Ga<sub>2</sub>MnSeS<sub>3</sub> (P1), calculated at 600 K by r2SCAN → κ<sub>ph</sub> 4.2 W/m·K, monoisotopic lattice thermal conductivity 4.2 W/m·K, κ<sub>ph</sub> with boundary scattering for 100 nm grains 2.6 W/m·K, lattice contribution to the thermal diffusivity 2.4 mm²/s, volumetric heat capacity at constant volume 1.78 MJ/(m³ K), anharmonic linewidth/frequency (heat-capacity-weighted, %) 2.5
Zr<sub>2</sub>La<sub>2</sub>O<sub>5</sub>S<sub>2</sub> (I4/mmm), calculated at 300 K by r2SCAN → κ<sub>ph</sub> 7.6 W/m·K, monoisotopic lattice thermal conductivity 7.6 W/m·K, κ<sub>ph</sub> with boundary scattering for 100 nm grains 4.6 W/m·K, lattice contribution to the thermal diffusivity 3.9 mm²/s, volumetric heat capacity at constant volume 1.93 MJ/(m³ K), anharmonic linewidth/frequency (heat-capacity-weighted, %) 2.2
trilead tetraoxide (P4<sub>2</sub>/mbc), calculated at 300 K by r2SCAN → lattice thermal conductivity along the a axis 1.4 W/m·K, LTC along the b-axis 1.4 W/m·K, κ<sub>L</sub> along c 2.2 W/m·K
monoclinic yttrium sesquioxide (C2/m), calculated at 300 K by r2SCAN → κ<sub>ph</sub> 4.6 W/m·K, monoisotopic lattice thermal conductivity 4.6 W/m·K, κ<sub>ph</sub> with boundary scattering for 100 nm grains 3.3 W/m·K, lattice contribution to the thermal diffusivity 1.9 mm²/s, volumetric heat capacity at constant volume 2.44 MJ/(m³ K), anharmonic linewidth/frequency (heat-capacity-weighted, %) 3.6 [measured: Y2O3 (Ia-3): thermal conductivity = 13.6 W/(m K) (295 K)]
MgTeO<sub>4</sub> (P2/c), calculated at 600 K by r2SCAN → lattice thermal conductivity along the a axis 5.5 W/m·K, LTC along the b-axis 4.9 W/m·K, κ<sub>L</sub> along c 7.3 W/m·K
alpha-dilanthanum trisulfide, calculated at 600 K by r²SCAN+rVV10 → κ<sub>ph</sub> 1.5 W/m·K, monoisotopic lattice thermal conductivity 1.5 W/m·K, κ<sub>ph</sub> with boundary scattering for 100 nm grains 1.3 W/m·K, lattice contribution to the thermal diffusivity 0.92 mm²/s, volumetric heat capacity at constant volume 1.63 MJ/(m³ K), anharmonic linewidth/frequency (heat-capacity-weighted, %) 3.9
magnesium monosulfide (R3m), calculated at 300 K by r2SCAN → lattice thermal conductivity along the a axis 32 W/m·K, LTC along the b-axis 32 W/m·K, κ<sub>L</sub> along c 25 W/m·K
PtNiO<sub>3</sub> (R-3), calculated at 300 K by r²SCAN+U → lattice thermal conductivity along the a axis 30 W/m·K, LTC along the b-axis 30 W/m·K, κ<sub>L</sub> along c 19 W/m·K